## Na₄La₃BiS₈ (R3̄m)
r2SCAN+rVV10 results
mean atomic volume: 24.7 Å³/atom

## K6AlSb3 (P21/m)
r2SCAN+rVV10 results
mean atomic volume: 36.0 Å³/atom

## RbInBr₂ (Pmmn)
r2SCAN+rVV10 results
mean atomic volume: 37.7 Å³/atom

## V₅Cr₄Zn (P4/mmm)
r2SCAN meta-GGA results
mean atomic volume: 12.9 Å³/atom

## Ca₂Co₂O₅ (P2/c)
r2SCAN+U results
mean atomic volume: 12.1 Å³/atom
observed: volume 11.94 Å³/atom (240 K, diffraction)

## Mn₆Ga₅ (P6₃/mmc)
r2SCAN meta-GGA results
mean atomic volume: 14.8 Å³/atom

## BaSrPt8B2 (P6/mmm)
r2SCAN meta-GGA results
mean atomic volume: 17.1 Å³/atom

## La₁₂SnSi₆ (Im3̄)
r2SCAN meta-GGA results
mean atomic volume: 30.7 Å³/atom

## Gd₃In₅O₁₂ (Ia3̄d)
r2SCAN meta-GGA results
mean atomic volume: 14.0 Å³/atom

## BiSc₂WO₈ (Cmmm)
r2SCAN meta-GGA results
mean atomic volume: 12.5 Å³/atom

## Mg2GeTe4 (Pnma)
r2SCAN+rVV10 results
mean atomic volume: 30.3 Å³/atom

## Ac₂CoScO₆ (C2/m)
r2SCAN+U results
mean atomic volume: 12.5 Å³/atom

## C₁₅H₁₃ClN₂OS (P1̄)
r2SCAN+rVV10 results
mean atomic volume: 10.4 Å³/atom

## CaFeNiSi₂ (I4̄m2)
r2SCAN meta-GGA results
mean atomic volume: 15.4 Å³/atom

## SrNiIrAl₅ (Imm2)
r2SCAN meta-GGA results
mean atomic volume: 18.2 Å³/atom

## Na2CeYF8 (I-4m2)
r2SCAN+U results
mean atomic volume: 13.9 Å³/atom

## CaAgAu (Pnma)
r2SCAN meta-GGA results
mean atomic volume: 22.4 Å³/atom

## Ra(BF₄)₂ (C2/m)
r2SCAN meta-GGA results
mean atomic volume: 13.3 Å³/atom

## CrMnFe (I4mm)
r2SCAN meta-GGA results
mean atomic volume: 12.6 Å³/atom

## Ag₂PdSn (F4̄3m)
r2SCAN meta-GGA results
mean atomic volume: 17.7 Å³/atom

## Fr₂KInBr₆ (Fm3̄m)
r2SCAN+rVV10 results
mean atomic volume: 37.7 Å³/atom

## ErTmO₂(CN₂) (P3m1)
r2SCAN meta-GGA results
mean atomic volume: 13.3 Å³/atom

## RhGa₄Al (I4/mcm)
r2SCAN meta-GGA results
mean atomic volume: 16.5 Å³/atom

## Mn3Cr3V2O16 (P1)
r2SCAN+U results
mean atomic volume: 10.5 Å³/atom

## VMnSi (P6̄2m)
r2SCAN meta-GGA results
mean atomic volume: 12.8 Å³/atom

## Y₄MgRh₃O₁₂ (P1̄)
r2SCAN meta-GGA results
mean atomic volume: 11.4 Å³/atom

## Sr2IrSn6 (Amm2)
r2SCAN meta-GGA results
mean atomic volume: 28.9 Å³/atom

## LaIrF₇ (P2₁/c)
r2SCAN meta-GGA results
mean atomic volume: 15.9 Å³/atom

## Cu6InSn (P-6m2)
r2SCAN meta-GGA results
mean atomic volume: 13.9 Å³/atom

## FeB (Cmcm)
r2SCAN meta-GGA results
mean atomic volume: 8.1 Å³/atom
observed: FeB (Pnma): volume 8.23 Å³/atom (300 K, diffraction)

## K₂LiAlCl₆ (Fm3̄m)
r2SCAN meta-GGA results
mean atomic volume: 23.2 Å³/atom

## Mg₂Ni₄ZnGe₃ (P4̄m2)
r2SCAN meta-GGA results
mean atomic volume: 14.6 Å³/atom